{"compound": "Cd3Zn2Se3STe", "space_group": "No. 8", "system": "+2% uniaxial strain along [010]", "method": "DFT-PBEsol", "elastic strain energy [meV/atom]": 1.708, "uniaxial normal stress (compression negative) [GPa]": 1.050}
{"compound": "LaYSc2Sb2", "space_group": "No. 74", "method": "DFT-r2SCAN", "mean La–neighbor distance (5 nearest neighbors) [Å]": 3.251}
{"compound": "permingeatite (Cu3SbSe4)", "method": "DFT (LDA)", "computed band gap [eV]": 0.00, "experiment": "band gap = 0.31 eV"}
{"compound": "Si3C", "space_group": "No. 44", "system": "-4.5% biaxial strain in the (001) plane, other dimensions held", "method": "DFT-r2SCAN", "near-Fermi-level density of states (DOS, window half-width ≈ 0.2 eV) [states/eV per atom]": 0.171, "elastic strain energy [meV/atom]": 54.45, "avg. in-plane stress (+ = tension) [GPa]": -13.64}
{"compound": "CsGaSe2", "space_group": "C2/c", "method": "DFT-PBEsol", "ε∞ (isotropic average)": 4.582, "static refractive index n(0) averaged over directions": 2.141}
{"compound": "2H delafossite copper(I) gallium oxide", "method": "DFT-r2SCAN", "remark": "doubtful", "phonon thermal conductivity κph in the plane normal to c at 300 K [W/(m K)]": 22.99}
{"compound": "TiNbVW", "space_group": "No. 216", "system": "+1.5% biaxial strain in the (001) plane, other dimensions held", "method": "vdW-DF3-opt2", "softest optical mode frequency at q = 0 (negative if unstable) [cm⁻¹]": 152.0}
{"compound": "Fr4AgBr3", "space_group": "Cmmm", "method": "DFT-r2SCAN", "conduction-band effective mass [m₀]": 0.52}
{"compound": "SrAl2Y", "space_group": "No. 225", "method": "DFT-r2SCAN", "cell volume per atom [Å^3/atom]": 26.6}
{"compound": "Sc2SbTe", "space_group": "R3m", "method": "PET-MAD-S 1.6 (machine-learned potential)", "C44 [GPa]": 40.59, "νH": 0.261, "polycrystalline longitudinal sound velocity [km s⁻¹]": 4.619, "polycrystalline shear wave velocity [km s⁻¹]": 2.626, "θD from the mean sound velocity [K]": 293.6}
{"compound": "Bi3Tl3Se2STe3", "space_group": "Cm", "method": "DFT-r2SCAN", "cell volume per atom [Å^3/atom]": 32.4}
{"compound": "Al4AuCu", "space_group": "No. 97", "system": "on the lattice of Mg4AuCu", "method": "DFT-r2SCAN", "remark": "without LO-TO splitting", "maximum zone-center phonon frequency (no LO-TO splitting) [cm⁻¹]": 203}
{"compound": "SbNO", "space_group": "No. 24", "method": "revTPSS", "computed minimum vertical band gap [eV]": 1.670}
{"compound": "CaClI", "space_group": "C2/m", "system": "-1.5% uniaxial strain along [001]", "method": "HISS", "computed minimum vertical band gap [eV]": 5.829}
{"compound": "fluorite-type lanthanum dihydride", "system": "+3% biaxial strain in the (110) plane", "method": "PET-OMat-S (machine-learned potential)", "cell volume per atom [Å^3/atom]": 15.7, "experiment": "unstrained LaH2 (Fm-3m): volume = 15.17 Å³/atom (diffraction)"}
{"compound": "Mg2Y3Al", "space_group": "No. 164", "method": "r2SCAN+SOC", "computed band gap [eV]": 0.00}
{"compound": "Cu2NiCo", "space_group": "No. 123", "method": "DFT (LDA)", "near-Fermi-level density of states (DOS, window half-width ≈ 0.2 eV) [states/eV per atom]": 1.491, "average band velocity magnitude at EF [10⁵ m/s]": 1.957, "spin polarization P close to the Fermi level [%]": -72.34, "maximum spin magnetic moment on a single atom [μ_B]": 1.355}
{"compound": "D022 tantalum trialuminide", "system": "-1.5% biaxial strain in the (100) plane, other dimensions held", "method": "PET-OMat-S (machine-learned potential)", "softest optical mode frequency at q = 0 (negative if unstable) [cm⁻¹]": 175.2}
{"compound": "NbTiPtSe6", "space_group": "No. 156", "method": "rVV10", "softest optical mode frequency at q = 0 (negative if unstable) [cm⁻¹]": 22.33}
{"compound": "Ba2Mg3Al", "space_group": "No. 166", "method": "OFR2", "cell volume per atom [Å^3/atom]": 30.4, "experiment": "Ba2Mg3Al (P63/mmc): volume = 29.41 Å³/atom (293 K, diffraction)"}
{"compound": "W3Ru5", "space_group": "No. 187", "method": "DFT-PBEsol", "cell volume per atom [Å^3/atom]": 14.2}
{"compound": "Cu2ZnIn2Se3S2", "space_group": "Cm", "method": "SevenNet-0 (machine-learned potential)", "cell volume per atom [Å^3/atom]": 23.6}
{"compound": "ZrTaGa", "space_group": "No. 74", "method": "PET-OMAD-S (machine-learned potential)", "ΔHf [eV per atom]": -0.32}
{"compound": "Sr3Zn3BiAs2H3", "space_group": "No. 146", "system": "at 5 GPa", "method": "PET-OMat-S (machine-learned potential)", "softest optical mode frequency at q = 0 (negative if unstable) [cm⁻¹]": 70.61}